Formula, Space group, Case, lab value, Functional, Result
CN6O, Pnma, at 8 GPa, "CN6O (Pnma) at ambient pressure: volume 13.58 Å³/atom (150 K, diffraction)", MACE-MPA-0+D3(BJ) (machine-learned potential), atomic volume 10.5 A^3/atom
ScNi2In, Fm-3m, -, -, LDA, density of states within about 0.2 eV of the Fermi energy 0.613 states/eV per atom; average Fermi velocity 4.915 10⁵ m/s